Relaxed structures from a DFT study of Ga on W's site in WSe2 (P63/mmc)

They can include metastable forms and reference structures, such as a clean host or a free molecule. Learned potentials proposed many of the starting structures, and made any amorphous part.

A periodic cell (GaSe76W37, atomic moments summing to 0.9 μB), relaxed in r2SCAN+rVV10 with forces of up to 0.15 eV/Å left:
114
Lattice="-11.5501 -8.5737 0 -13.2001 5.7158 0 -6.6001 0 -13.1509" pbc="T T T"
Se -26.363 -1.939 -11.554
Se -19.82 -1.853 -11.553
Se -16.513 -1.857 -11.558
Se -9.966 -1.946 -11.554
Se -11.613 0.924 -11.555
Se -16.473 3.774 -11.557
Se -16.443 -7.675 -11.499
Se -24.749 -4.776 -11.525
Se -21.452 -4.777 -11.514
Se -14.886 -4.783 -11.507
Se -18.172 -4.682 -11.496
Se -23.1 -1.912 -11.529
Se -13.23 -1.923 -11.527
Se -24.776 0.932 -11.53
Se -14.866 0.946 -11.53
Se -8.337 0.904 -11.495
Se -21.476 0.959 -11.532
Se -18.171 0.966 -11.523
Se -19.822 3.824 -11.511
Ga -18.138 -6.654 -9.863
W -14.749 -6.717 -9.863
W -26.405 -3.828 -9.863
W -23.105 -3.816 -9.863
W -13.221 -3.826 -9.863
W -19.857 -3.7 -9.863
W -16.492 -3.693 -9.863
W -24.753 -0.972 -9.863
W -14.874 -0.952 -9.863
W -11.583 -0.966 -9.864
W -8.358 -1.043 -9.864
W -21.461 -0.937 -9.863
W -18.162 -0.945 -9.863
W -23.138 1.892 -9.863
W -19.829 1.907 -9.863
W -16.504 1.903 -9.863
W -13.218 1.887 -9.863
W -10.029 1.873 -9.864
W -18.083 4.666 -9.863
Se -16.442 -7.676 -8.228
Se -21.452 -4.778 -8.212
Se -14.885 -4.783 -8.22
Se -11.576 -4.784 -8.197
Se -18.171 -4.682 -8.23
Se -26.363 -1.938 -8.172
Se -23.1 -1.912 -8.197
Se -19.82 -1.853 -8.174
Se -16.512 -1.857 -8.168
Se -13.23 -1.923 -8.2
Se -9.966 -1.945 -8.173
Se -14.865 0.946 -8.196
Se -11.612 0.923 -8.172
Se -8.336 0.905 -8.233
Se -21.476 0.959 -8.195
Se -18.171 0.966 -8.203
Se -19.822 3.824 -8.216
Se -16.473 3.774 -8.169
Se -13.199 3.797 -8.201
Se -18.148 -6.668 -4.957
Se -14.848 -6.668 -4.951
Se -19.8 -3.81 -4.953
Se -16.498 -3.811 -4.953
Se -18.149 -0.952 -4.95
Se -11.55 -0.953 -4.95
Se -8.25 -0.952 -4.956
Se -4.949 -0.952 -4.953
Se -19.8 1.906 -4.952
Se -13.201 1.908 -4.95
Se -9.9 1.907 -4.955
Se -11.549 -6.668 -4.946
Se -23.1 -3.809 -4.95
Se -13.199 -3.812 -4.949
Se -9.901 -3.812 -4.949
Se -21.451 -0.953 -4.949
Se -14.848 -0.953 -4.949
Se -16.499 1.906 -4.95
Se -14.849 4.765 -4.947
W -13.199 -7.62 -3.283
W -21.45 -4.762 -3.288
W -18.148 -4.763 -3.291
W -14.849 -4.763 -3.286
W -11.549 -4.763 -3.283
W -8.249 -4.763 -3.287
W -23.099 -1.905 -3.284
W -19.8 -1.905 -3.288
W -16.499 -1.906 -3.288
W -13.199 -1.906 -3.286
W -9.898 -1.905 -3.289
W -6.6 -1.904 -3.289
W -18.149 0.954 -3.288
W -14.849 0.953 -3.287
W -11.549 0.954 -3.289
W -8.249 0.953 -3.293
W -4.949 0.954 -3.29
W -16.499 3.812 -3.287
W -13.199 3.812 -3.286
Se -14.851 -6.668 -1.622
Se -11.549 -6.668 -1.618
Se -23.099 -3.81 -1.621
Se -19.799 -3.811 -1.627
Se -16.5 -3.811 -1.624
Se -13.199 -3.81 -1.62
Se -9.898 -3.809 -1.622
Se -6.6 -3.81 -1.625
Se -21.448 -0.952 -1.622
Se -18.149 -0.952 -1.625
Se -14.85 -0.952 -1.624
Se -11.548 -0.951 -1.626
Se -8.249 -0.951 -1.628
Se -4.951 -0.951 -1.626
Se -16.499 1.906 -1.625
Se -13.199 1.907 -1.623
Se -9.898 1.905 -1.627
Se -6.6 1.906 -1.628
Se -14.85 4.764 -1.62

A periodic cell (GaSe76W37, charge -3), relaxed in r2SCAN+rVV10:
114
Lattice="-11.5501 -8.5737 0 -13.2001 5.7158 0 -6.6001 0 -13.1509" pbc="T T T"
Se -26.351 -1.93 -11.553
Se -16.5 -1.854 -11.557
Se -19.803 -1.845 -11.553
Se -11.59 0.93 -11.552
Se -16.455 3.788 -11.554
Se -16.441 -7.656 -11.476
Se -24.731 -4.771 -11.52
Se -21.437 -4.766 -11.512
Se -14.863 -4.774 -11.509
Se -18.154 -4.684 -11.483
Se -23.079 -1.902 -11.524
Se -13.218 -1.914 -11.522
Se -9.946 -1.93 -11.549
Se -24.764 0.938 -11.525
Se -8.303 0.923 -11.474
Se -21.462 0.975 -11.526
Se -18.15 0.976 -11.518
Se -14.848 0.953 -11.531
Se -19.8 3.827 -11.511
W -14.73 -6.689 -9.861
Ga -18.128 -6.646 -9.864
W -26.383 -3.818 -9.862
W -23.082 -3.811 -9.863
W -13.21 -3.821 -9.862
W -19.848 -3.694 -9.864
W -16.455 -3.694 -9.864
W -24.738 -0.976 -9.862
W -11.569 -0.959 -9.862
W -8.322 -1.045 -9.863
W -21.434 -0.92 -9.863
W -18.145 -0.934 -9.863
W -14.871 -0.938 -9.863
W -23.134 1.909 -9.862
W -19.807 1.926 -9.863
W -16.474 1.916 -9.863
W -13.203 1.882 -9.863
W -10.013 1.893 -9.863
W -18.075 4.67 -9.863
Se -8.301 0.923 -8.25
Se -16.438 -7.658 -8.246
Se -21.437 -4.765 -8.215
Se -14.864 -4.772 -8.216
Se -11.563 -4.778 -8.199
Se -18.153 -4.688 -8.249
Se -26.35 -1.93 -8.172
Se -23.078 -1.902 -8.202
Se -16.501 -1.855 -8.169
Se -13.218 -1.914 -8.203
Se -9.946 -1.93 -8.176
Se -19.802 -1.847 -8.174
Se -11.589 0.931 -8.173
Se -21.462 0.975 -8.2
Se -18.15 0.975 -8.207
Se -14.848 0.952 -8.195
Se -19.8 3.827 -8.215
Se -16.455 3.788 -8.171
Se -13.18 3.803 -8.206
Se -18.148 -6.668 -4.962
Se -14.848 -6.669 -4.956
Se -23.101 -3.808 -4.951
Se -19.801 -3.81 -4.958
Se -16.499 -3.811 -4.959
Se -13.199 -3.812 -4.951
Se -18.151 -0.952 -4.953
Se -14.848 -0.953 -4.951
Se -11.551 -0.954 -4.953
Se -8.25 -0.952 -4.961
Se -4.948 -0.951 -4.959
Se -19.801 1.905 -4.953
Se -16.5 1.906 -4.952
Se -13.2 1.909 -4.951
Se -9.899 1.907 -4.96
Se -11.549 -6.667 -4.946
Se -9.901 -3.812 -4.949
Se -21.452 -0.952 -4.949
Se -14.848 4.765 -4.95
W -13.201 -7.62 -3.283
W -21.45 -4.762 -3.288
W -18.149 -4.762 -3.294
W -14.85 -4.764 -3.287
W -11.55 -4.762 -3.281
W -8.25 -4.764 -3.285
W -23.099 -1.905 -3.281
W -19.801 -1.906 -3.287
W -16.5 -1.907 -3.29
W -13.199 -1.908 -3.285
W -9.898 -1.905 -3.288
W -6.599 -1.904 -3.291
W -18.15 0.954 -3.287
W -14.849 0.954 -3.287
W -11.548 0.954 -3.29
W -8.249 0.952 -3.295
W -4.948 0.954 -3.292
W -16.499 3.813 -3.287
W -13.199 3.813 -3.284
Se -14.851 -6.669 -1.619
Se -11.55 -6.668 -1.613
Se -23.098 -3.809 -1.615
Se -19.798 -3.812 -1.624
Se -16.501 -3.812 -1.623
Se -13.2 -3.812 -1.616
Se -9.9 -3.809 -1.616
Se -6.6 -3.808 -1.621
Se -21.449 -0.953 -1.614
Se -18.149 -0.953 -1.624
Se -14.851 -0.953 -1.623
Se -11.548 -0.951 -1.623
Se -8.248 -0.95 -1.626
Se -4.951 -0.951 -1.624
Se -16.499 1.907 -1.623
Se -13.198 1.906 -1.62
Se -9.897 1.905 -1.627
Se -6.6 1.906 -1.629
Se -14.85 4.766 -1.616

A periodic cell (GaSe76W37, charge -2, atomic moments summing to 0.9 μB), relaxed in r2SCAN+rVV10:
114
Lattice="-11.5501 -8.5737 0 -13.2001 5.7158 0 -6.6001 0 -13.1509" pbc="T T T"
Se -26.352 -1.913 -11.552
Se -16.512 -1.852 -11.554
Se -9.97 -1.924 -11.559
Se -16.451 3.795 -11.564
Se -16.422 -7.642 -11.485
Se -24.738 -4.756 -11.52
Se -14.859 -4.75 -11.518
Se -21.454 -4.745 -11.524
Se -18.158 -4.697 -11.486
Se -23.082 -1.886 -11.528
Se -13.23 -1.897 -11.522
Se -19.808 -1.847 -11.545
Se -11.602 0.949 -11.549
Se -8.333 0.935 -11.482
Se -24.763 0.952 -11.524
Se -21.46 0.991 -11.53
Se -18.163 0.99 -11.521
Se -14.863 0.964 -11.532
Se -19.811 3.876 -11.493
W -14.725 -6.656 -9.863
Ga -18.116 -6.63 -9.862
W -26.391 -3.806 -9.863
W -23.088 -3.791 -9.863
W -13.215 -3.806 -9.863
W -19.864 -3.706 -9.863
W -16.458 -3.701 -9.863
W -24.738 -0.964 -9.863
W -8.382 -1.005 -9.864
W -21.44 -0.907 -9.863
W -18.154 -0.923 -9.863
W -14.884 -0.927 -9.863
W -11.578 -0.947 -9.863
W -23.125 1.921 -9.863
W -19.816 1.943 -9.863
W -16.492 1.929 -9.863
W -13.218 1.898 -9.863
W -10.024 1.929 -9.863
W -18.034 4.699 -9.863
Se -16.421 -7.642 -8.239
Se -14.859 -4.75 -8.208
Se -11.563 -4.764 -8.202
Se -21.454 -4.745 -8.202
Se -18.158 -4.697 -8.241
Se -26.352 -1.913 -8.174
Se -23.082 -1.886 -8.199
Se -16.512 -1.852 -8.173
Se -13.23 -1.897 -8.204
Se -9.969 -1.924 -8.168
Se -19.808 -1.847 -8.181
Se -6.611 -1.84 -8.233
Se -11.602 0.949 -8.177
Se -8.332 0.935 -8.246
Se -21.46 0.991 -8.197
Se -18.164 0.99 -8.206
Se -14.863 0.964 -8.194
Se -16.451 3.795 -8.162
Se -13.188 3.818 -8.206
Se -18.148 -6.669 -4.961
Se -14.847 -6.668 -4.954
Se -23.101 -3.808 -4.951
Se -19.8 -3.81 -4.958
Se -16.498 -3.811 -4.958
Se -13.198 -3.812 -4.951
Se -18.15 -0.952 -4.953
Se -14.847 -0.953 -4.951
Se -11.55 -0.953 -4.952
Se -8.25 -0.953 -4.958
Se -4.948 -0.952 -4.957
Se -19.801 1.906 -4.954
Se -16.5 1.906 -4.951
Se -13.2 1.908 -4.951
Se -9.9 1.906 -4.958
Se -11.549 -6.668 -4.947
Se -9.901 -3.813 -4.949
Se -21.452 -0.952 -4.95
Se -14.848 4.765 -4.949
W -13.2 -7.62 -3.283
W -21.45 -4.762 -3.289
W -18.149 -4.763 -3.294
W -14.849 -4.763 -3.287
W -11.55 -4.763 -3.281
W -8.249 -4.763 -3.285
W -23.099 -1.905 -3.281
W -19.8 -1.906 -3.288
W -16.5 -1.907 -3.29
W -13.199 -1.907 -3.285
W -9.898 -1.906 -3.287
W -6.599 -1.904 -3.29
W -18.15 0.953 -3.288
W -14.849 0.953 -3.287
W -11.549 0.954 -3.289
W -8.249 0.953 -3.294
W -4.948 0.954 -3.291
W -16.5 3.812 -3.287
W -13.2 3.812 -3.284
Se -14.851 -6.668 -1.62
Se -11.55 -6.669 -1.613
Se -23.098 -3.811 -1.618
Se -19.798 -3.812 -1.626
Se -16.502 -3.812 -1.624
Se -13.2 -3.812 -1.617
Se -9.899 -3.81 -1.617
Se -6.599 -3.809 -1.622
Se -21.448 -0.953 -1.618
Se -18.149 -0.953 -1.624
Se -14.851 -0.953 -1.623
Se -11.549 -0.951 -1.623
Se -8.248 -0.95 -1.626
Se -4.951 -0.951 -1.625
Se -16.5 1.905 -1.623
Se -13.199 1.906 -1.621
Se -9.898 1.905 -1.626
Se -6.6 1.906 -1.628
Se -14.851 4.765 -1.617

A periodic cell (GaSe76W37, atomic moments summing to 0.9 μB), relaxed in r2SCAN+rVV10 with forces of up to 0.17 eV/Å left:
114
Lattice="-11.5501 -8.5737 0 -13.2001 5.7158 0 -6.6001 0 -13.1509" pbc="T T T"
Se -26.352 -1.992 -11.569
Se -9.955 -2.003 -11.572
Se -19.804 -1.912 -11.567
Se -16.502 -1.916 -11.572
Se -11.602 0.868 -11.573
Se -16.46 3.722 -11.571
Se -16.444 -7.717 -11.492
Se -24.736 -4.83 -11.541
Se -21.435 -4.828 -11.531
Se -18.154 -4.761 -11.485
Se -14.875 -4.838 -11.519
Se -23.087 -1.965 -11.546
Se -13.22 -1.979 -11.542
Se -8.325 0.848 -11.511
Se -24.766 0.877 -11.546
Se -21.463 0.905 -11.548
Se -18.157 0.91 -11.54
Se -14.853 0.891 -11.547
Se -19.804 3.771 -11.529
W -14.734 -6.768 -9.874
W -26.39 -3.882 -9.878
W -23.089 -3.869 -9.88
W -13.208 -3.882 -9.877
W -19.838 -3.755 -9.873
W -16.476 -3.748 -9.872
W -8.346 -1.1 -9.886
W -24.739 -1.028 -9.879
W -21.447 -0.993 -9.88
W -18.149 -0.998 -9.877
W -14.864 -1.005 -9.879
W -11.571 -1.021 -9.881
W -23.126 1.837 -9.88
W -16.491 1.848 -9.879
W -13.206 1.832 -9.88
W -10.018 1.82 -9.885
W -19.814 1.855 -9.88
W -18.068 4.616 -9.876
Ga -18.148 -6.729 -9.785
Se -16.411 -7.733 -8.221
Se -21.438 -4.831 -8.228
Se -14.87 -4.836 -8.23
Se -11.562 -4.839 -8.212
Se -18.152 -4.717 -8.219
Se -26.345 -1.993 -8.186
Se -23.085 -1.965 -8.214
Se -13.217 -1.976 -8.216
Se -9.952 -2 -8.192
Se -19.807 -1.905 -8.187
Se -16.498 -1.907 -8.181
Se -8.331 0.847 -8.241
Se -21.462 0.906 -8.213
Se -18.158 0.912 -8.218
Se -14.852 0.892 -8.212
Se -11.598 0.869 -8.191
Se -16.458 3.718 -8.184
Se -13.184 3.743 -8.217
Se -19.808 3.771 -8.234
Se -18.146 -6.666 -4.98
Se -14.845 -6.666 -4.974
Se -11.547 -6.666 -4.969
Se -23.097 -3.807 -4.973
Se -19.799 -3.808 -4.975
Se -16.495 -3.808 -4.975
Se -13.196 -3.81 -4.972
Se -9.898 -3.81 -4.971
Se -21.449 -0.951 -4.971
Se -18.148 -0.951 -4.972
Se -14.845 -0.951 -4.972
Se -11.548 -0.952 -4.972
Se -8.248 -0.952 -4.977
Se -4.947 -0.952 -4.976
Se -19.798 1.907 -4.974
Se -16.497 1.907 -4.972
Se -13.198 1.909 -4.972
Se -9.898 1.908 -4.976
Se -14.847 4.766 -4.971
W -13.197 -7.618 -3.307
W -21.448 -4.76 -3.31
W -18.146 -4.761 -3.314
W -14.846 -4.761 -3.309
W -11.547 -4.761 -3.306
W -8.247 -4.761 -3.309
W -23.097 -1.903 -3.306
W -19.798 -1.903 -3.31
W -16.496 -1.904 -3.31
W -13.196 -1.905 -3.308
W -9.896 -1.903 -3.31
W -6.597 -1.903 -3.311
W -18.147 0.955 -3.31
W -14.846 0.955 -3.309
W -11.547 0.956 -3.311
W -8.246 0.955 -3.315
W -4.946 0.955 -3.314
W -16.496 3.813 -3.31
W -13.196 3.814 -3.309
Se -6.597 1.908 -1.652
Se -14.849 -6.667 -1.645
Se -11.547 -6.667 -1.64
Se -23.096 -3.808 -1.643
Se -19.796 -3.81 -1.649
Se -16.498 -3.81 -1.647
Se -13.197 -3.809 -1.642
Se -9.897 -3.808 -1.644
Se -6.597 -3.808 -1.646
Se -21.447 -0.951 -1.643
Se -18.147 -0.951 -1.647
Se -14.847 -0.951 -1.646
Se -11.546 -0.95 -1.648
Se -8.246 -0.949 -1.649
Se -4.948 -0.95 -1.649
Se -16.497 1.907 -1.647
Se -13.196 1.909 -1.646
Se -9.896 1.906 -1.65
Se -14.847 4.766 -1.643

A periodic cell (GaSe36W17, charge +1), relaxed in HSE06:
54
Lattice="9.9001 0 0 4.95 8.5737 0 0 0 13.1509" pbc="T T T"
Se 8.299 6.699 1.531
Se 4.974 0.925 1.561
Se 11.538 6.71 1.557
Se 1.74 0.887 1.665
Se 8.219 0.93 1.677
Se 3.265 3.791 1.676
Se 6.634 3.806 1.662
Se 9.894 3.929 1.667
Se 4.961 6.692 1.656
W 3.448 1.835 3.288
W 6.493 1.863 3.29
Ga 9.958 1.949 3.289
W 4.956 4.765 3.288
W 8.198 4.941 3.289
W 11.572 4.936 3.286
W 6.717 7.487 3.285
W 13.118 7.538 3.291
W 9.908 7.626 3.288
Se 1.737 0.889 4.906
Se 8.215 0.927 4.906
Se 3.264 3.791 4.899
Se 6.633 3.806 4.916
Se 9.892 3.928 4.909
Se 4.964 6.692 4.92
Se 4.973 0.923 5.016
Se 8.297 6.701 5.045
Se 11.536 6.706 5.02
Se 3.31 1.912 8.212
Se 6.612 1.911 8.211
Se 9.912 1.912 8.21
Se 4.959 4.768 8.211
Se 8.26 4.768 8.213
Se 11.561 4.768 8.211
Se 6.609 7.628 8.214
Se 9.912 7.63 8.218
Se 13.212 7.628 8.212
W 1.666 0.965 9.862
W 4.967 0.969 9.862
W 8.269 0.965 9.861
W 3.316 3.821 9.861
W 6.615 3.821 9.861
W 9.917 3.821 9.861
W 4.966 6.678 9.861
W 8.264 6.678 9.861
W 11.571 6.678 9.861
Se 3.31 1.912 11.512
Se 6.613 1.911 11.511
Se 9.911 1.912 11.513
Se 4.96 4.767 11.511
Se 8.26 4.767 11.509
Se 11.561 4.768 11.511
Se 6.609 7.627 11.51
Se 9.914 7.627 11.504
Se 13.212 7.628 11.511

A periodic cell (GaSe36W17, charge -1, net moment 2 μB), relaxed in HSE06:
54
Lattice="9.9001 0 0 4.95 8.5737 0 0 0 13.1509" pbc="T T T"
Se 4.964 0.928 1.563
Se 4.954 6.673 1.648
Se 8.283 6.693 1.573
Se 11.534 6.701 1.567
Se 1.711 0.899 1.662
Se 8.212 0.93 1.676
Se 3.266 3.792 1.666
Se 6.611 3.812 1.65
Se 9.886 3.902 1.658
W 3.418 1.845 3.285
W 6.488 1.878 3.284
Ga 9.95 1.95 3.287
W 4.942 4.756 3.284
W 8.211 4.884 3.284
W 11.558 4.897 3.284
W 6.676 7.527 3.285
W 13.128 7.535 3.285
W 9.909 7.631 3.284
Se 1.713 0.897 4.909
Se 8.212 0.929 4.894
Se 3.265 3.793 4.903
Se 6.612 3.811 4.917
Se 9.885 3.902 4.912
Se 4.954 6.672 4.922
Se 4.966 0.927 5.006
Se 8.283 6.693 4.996
Se 11.534 6.699 5.002
Se 3.297 1.904 8.206
Se 6.601 1.903 8.205
Se 9.899 1.904 8.205
Se 4.947 4.761 8.207
Se 8.249 4.76 8.206
Se 11.548 4.76 8.205
Se 6.596 7.621 8.207
Se 9.899 7.622 8.212
Se 13.2 7.623 8.204
W 1.653 0.956 9.859
W 4.954 0.961 9.86
W 8.254 0.956 9.859
W 3.301 3.812 9.859
W 6.603 3.812 9.859
W 9.903 3.814 9.859
W 4.952 6.672 9.859
W 8.25 6.67 9.859
W 11.557 6.67 9.859
Se 3.296 1.903 11.514
Se 6.602 1.903 11.515
Se 9.899 1.904 11.513
Se 4.948 4.761 11.512
Se 8.248 4.76 11.512
Se 11.548 4.761 11.513
Se 6.597 7.621 11.513
Se 9.901 7.619 11.507
Se 13.199 7.622 11.514

A periodic cell (GaSe36W17, charge -2, net moment 1 μB), relaxed in HSE06:
54
Lattice="9.9001 0 0 4.95 8.5737 0 0 0 13.1509" pbc="T T T"
Se 4.956 0.938 1.598
Se 3.289 3.816 1.647
Se 6.595 3.826 1.637
Se 8.289 6.672 1.578
Se 11.528 6.674 1.575
Se 1.711 0.903 1.664
Se 8.209 0.928 1.685
Se 9.882 3.865 1.666
Se 4.957 6.698 1.663
W 3.389 1.899 3.285
W 6.503 1.916 3.283
Ga 9.964 1.945 3.288
W 4.946 4.77 3.284
W 8.199 4.854 3.283
W 11.57 4.86 3.284
W 6.715 7.54 3.286
W 13.101 7.54 3.285
W 9.903 7.6 3.284
Se 1.716 0.899 4.91
Se 8.21 0.927 4.884
Se 3.289 3.817 4.921
Se 6.595 3.826 4.929
Se 9.882 3.864 4.903
Se 4.957 6.697 4.908
Se 4.958 0.937 4.971
Se 8.29 6.67 4.991
Se 11.528 6.673 4.994
Se 3.297 1.904 8.204
Se 6.601 1.903 8.204
Se 9.898 1.904 8.204
Se 4.947 4.762 8.206
Se 8.249 4.76 8.205
Se 11.547 4.76 8.204
Se 6.597 7.62 8.206
Se 9.899 7.622 8.211
Se 13.199 7.623 8.204
W 1.654 0.955 9.859
W 4.953 0.961 9.86
W 8.253 0.956 9.859
W 3.301 3.813 9.859
W 6.603 3.812 9.859
W 9.903 3.814 9.86
W 4.952 6.673 9.859
W 8.25 6.67 9.859
W 11.557 6.67 9.859
Se 3.296 1.903 11.515
Se 6.601 1.903 11.516
Se 9.899 1.903 11.515
Se 4.947 4.762 11.513
Se 8.248 4.76 11.513
Se 11.547 4.76 11.514
Se 6.598 7.621 11.513
Se 9.9 7.62 11.508
Se 13.199 7.623 11.515

A periodic cell (GaSe36W17, charge -3), relaxed in HSE06:
54
Lattice="9.9001 0 0 4.95 8.5737 0 0 0 13.1509" pbc="T T T"
Se 4.965 0.938 1.565
Se 6.601 3.822 1.643
Se 4.959 6.659 1.645
Se 8.275 6.691 1.608
Se 11.543 6.699 1.574
Se 1.692 0.915 1.673
Se 8.222 0.937 1.685
Se 3.275 3.798 1.658
Se 9.889 3.884 1.661
W 3.41 1.854 3.286
W 6.484 1.896 3.283
Ga 9.94 1.942 3.285
W 4.941 4.756 3.284
W 8.224 4.849 3.281
W 11.556 4.88 3.283
W 13.144 7.526 3.287
W 6.652 7.55 3.288
W 9.916 7.637 3.284
Se 1.699 0.91 4.904
Se 8.223 0.933 4.885
Se 3.274 3.8 4.91
Se 6.603 3.822 4.92
Se 9.889 3.876 4.901
Se 4.958 6.656 4.929
Se 4.968 0.937 5.004
Se 8.277 6.688 4.961
Se 11.542 6.697 4.995
Se 3.297 1.903 8.201
Se 6.603 1.902 8.201
Se 9.899 1.906 8.203
Se 4.948 4.761 8.202
Se 8.249 4.761 8.203
Se 11.548 4.761 8.202
Se 6.596 7.619 8.202
Se 9.9 7.621 8.209
Se 13.2 7.624 8.2
W 1.655 0.954 9.858
W 4.954 0.961 9.86
W 8.253 0.956 9.859
W 3.301 3.812 9.859
W 6.603 3.811 9.859
W 9.903 3.817 9.861
W 4.951 6.672 9.859
W 8.249 6.67 9.86
W 11.559 6.67 9.859
Se 3.296 1.903 11.518
Se 6.603 1.902 11.519
Se 9.9 1.904 11.516
Se 4.948 4.761 11.517
Se 8.246 4.761 11.516
Se 11.549 4.762 11.517
Se 6.597 7.621 11.516
Se 9.9 7.621 11.51
Se 13.199 7.624 11.518

A periodic cell (GaSe36W17, charge -1), relaxed in HSE06 with forces of up to 0.12 eV/Å left:
54
Lattice="9.9001 0 0 4.95 8.5737 0 0 0 13.1509" pbc="T T T"
Se 8.299 6.67 1.547
Se 4.939 0.942 1.619
Se 3.308 3.832 1.637
Se 6.607 3.824 1.637
Se 11.518 6.659 1.573
Se 1.717 0.885 1.667
Se 8.185 0.909 1.679
Se 9.88 3.862 1.677
Se 4.959 6.724 1.662
W 3.367 1.938 3.284
W 6.505 1.92 3.284
Ga 9.951 1.929 3.29
W 4.962 4.79 3.284
W 11.59 4.847 3.284
W 8.199 4.889 3.284
W 6.745 7.51 3.284
W 13.085 7.531 3.283
W 9.892 7.579 3.283
Se 1.721 0.882 4.904
Se 4.939 0.94 4.947
Se 8.184 0.908 4.891
Se 3.308 3.832 4.93
Se 6.607 3.823 4.93
Se 9.881 3.866 4.896
Se 4.959 6.724 4.907
Se 8.3 6.67 5.02
Se 11.519 6.659 4.993
Se 3.298 1.905 8.206
Se 6.599 1.904 8.206
Se 9.898 1.904 8.205
Se 4.948 4.763 8.208
Se 8.249 4.76 8.208
Se 11.547 4.76 8.206
Se 6.598 7.621 8.209
Se 9.9 7.624 8.213
Se 13.198 7.622 8.207
W 1.654 0.957 9.86
W 4.953 0.961 9.86
W 8.253 0.957 9.859
W 3.302 3.813 9.86
W 6.603 3.813 9.86
W 9.903 3.813 9.859
W 4.953 6.673 9.86
W 8.252 6.67 9.86
W 11.556 6.67 9.859
Se 3.297 1.905 11.514
Se 6.6 1.904 11.514
Se 9.898 1.903 11.513
Se 4.948 4.762 11.511
Se 8.249 4.759 11.511
Se 11.547 4.76 11.512
Se 6.598 7.621 11.511
Se 9.901 7.621 11.507
Se 13.198 7.622 11.513

A periodic cell (GaSe36W17, net moment 3 μB), relaxed in HSE06 with forces of up to 0.10 eV/Å left:
54
Lattice="9.9001 0 0 4.95 8.5737 0 0 0 13.1509" pbc="T T T"
Se 1.703 0.9 1.64
Se 4.969 0.938 1.591
Se 9.882 3.886 1.648
Se 4.95 6.669 1.644
Se 8.275 6.686 1.592
Se 11.54 6.692 1.591
Se 8.233 0.936 1.664
Se 3.275 3.799 1.657
Se 6.606 3.809 1.65
W 3.382 1.854 3.28
W 6.52 1.88 3.288
Ga 9.952 1.946 3.287
W 4.94 4.755 3.284
W 8.229 4.857 3.287
W 11.546 4.863 3.287
W 6.664 7.555 3.281
W 9.909 7.629 3.284
W 13.141 7.562 3.282
Se 1.695 0.902 4.917
Se 8.227 0.94 4.909
Se 3.275 3.796 4.911
Se 6.605 3.811 4.923
Se 9.883 3.894 4.931
Se 4.95 6.671 4.921
Se 4.96 0.937 4.977
Se 8.273 6.689 4.976
Se 11.544 6.697 4.978
Se 3.298 1.903 8.209
Se 6.599 1.903 8.208
Se 9.899 1.904 8.209
Se 4.947 4.761 8.21
Se 8.248 4.761 8.209
Se 11.548 4.761 8.208
Se 6.597 7.62 8.21
Se 9.899 7.621 8.213
Se 13.2 7.621 8.209
W 1.654 0.956 9.86
W 4.954 0.959 9.86
W 8.255 0.957 9.859
W 3.302 3.813 9.86
W 6.604 3.813 9.859
W 9.904 3.815 9.859
W 4.953 6.672 9.86
W 8.252 6.671 9.859
W 11.557 6.671 9.859
Se 3.297 1.903 11.511
Se 6.601 1.904 11.51
Se 9.899 1.904 11.51
Se 4.947 4.76 11.509
Se 8.248 4.761 11.509
Se 11.548 4.761 11.51
Se 6.598 7.62 11.51
Se 9.899 7.62 11.506
Se 13.198 7.621 11.51

A periodic cell (GaSe36W17, net moment 1 μB), relaxed in HSE06:
54
Lattice="9.9001 0 0 4.95 8.5737 0 0 0 13.1509" pbc="T T T"
Se 8.292 6.686 1.54
Se 4.956 0.93 1.586
Se 4.955 6.696 1.645
Se 11.526 6.691 1.568
Se 1.72 0.883 1.659
Se 8.207 0.92 1.673
Se 3.277 3.803 1.662
Se 6.611 3.81 1.651
Se 9.882 3.895 1.669
W 3.403 1.869 3.283
W 6.503 1.885 3.285
Ga 9.944 1.933 3.287
W 4.949 4.783 3.284
W 8.199 4.913 3.286
W 11.56 4.897 3.285
W 6.708 7.49 3.282
W 13.116 7.532 3.285
W 9.895 7.613 3.284
Se 1.718 0.884 4.903
Se 8.205 0.919 4.898
Se 3.277 3.802 4.906
Se 6.61 3.809 4.919
Se 9.882 3.899 4.906
Se 4.957 6.696 4.922
Se 4.955 0.929 4.981
Se 8.29 6.689 5.028
Se 11.526 6.691 5.001
Se 3.297 1.905 8.208
Se 6.6 1.904 8.208
Se 9.899 1.904 8.206
Se 4.947 4.761 8.209
Se 8.248 4.76 8.209
Se 11.548 4.761 8.207
Se 6.597 7.621 8.21
Se 9.899 7.623 8.215
Se 13.199 7.622 8.209
W 1.653 0.957 9.86
W 4.954 0.961 9.86
W 8.255 0.957 9.86
W 3.302 3.813 9.86
W 6.603 3.813 9.86
W 9.904 3.813 9.859
W 4.953 6.671 9.86
W 8.251 6.67 9.86
W 11.557 6.67 9.859
Se 3.297 1.904 11.512
Se 6.6 1.904 11.512
Se 9.899 1.904 11.513
Se 4.948 4.761 11.511
Se 8.248 4.76 11.509
Se 11.548 4.761 11.511
Se 6.597 7.621 11.51
Se 9.901 7.62 11.505
Se 13.199 7.621 11.511
